Simulation summary

ordered Cd0.5Zn0.5S [P-4m2, #115]; r²SCAN; hole effective mass mh* harmonically averaged over directions: 0.376 m_0
InLu2N3 [P-3m1, #164]; PBEsol; hole effective mass mh* harmonically averaged over directions: 0.395 m_0; G_Hill: 110.4 GPa; Hill Young's modulus EH: 275.8 GPa; c11: 360.3 GPa; c12: 103.6 GPa
BAlN2 [Pmc2_1, #26]; r2SCAN+D3(BJ) (remark: doubtful); hole effective mass mh* harmonically averaged over directions: 0.893 m_0
Sr3SnTe4 [Pm-3m]; r²SCAN; hole effective mass mh* harmonically averaged over directions: 0.101 m_0
KN3 [R-3m]; PBEsol; hole effective mass mh* harmonically averaged over directions: 2.206 m_0; G_Hill: 4.70 GPa; Hill Young's modulus EH: 12.98 GPa; c11: 22.20 GPa; c12: 10.33 GPa
AlYScN3 [P3m1, #156]; r²SCAN; hole effective mass mh* harmonically averaged over directions: 0.432 m_0; G_Hill: 122.2 GPa; Hill Young's modulus EH: 305.9 GPa; c11: 375.4 GPa; c12: 137.0 GPa
matlockite-type BaFCl; PBEsol; hole effective mass mh* harmonically averaged over directions: 1.444 m_0; G_Hill: 20.34 GPa; Hill Young's modulus EH: 53.44 GPa; c11: 77.48 GPa; c12: 26.93 GPa [experiment: C11 71.9 GPa (sound velocities), C12 28.2 GPa (sound velocities)]
cubic BAs [F-43m], -1.6% biaxial strain in the (111) plane; optB88-vdW; hole effective mass mh* harmonically averaged over directions: 0.241 m_0; strain energy: 7.999 meV/atom; ⟨σ∥⟩ (tension positive): -5.911 GPa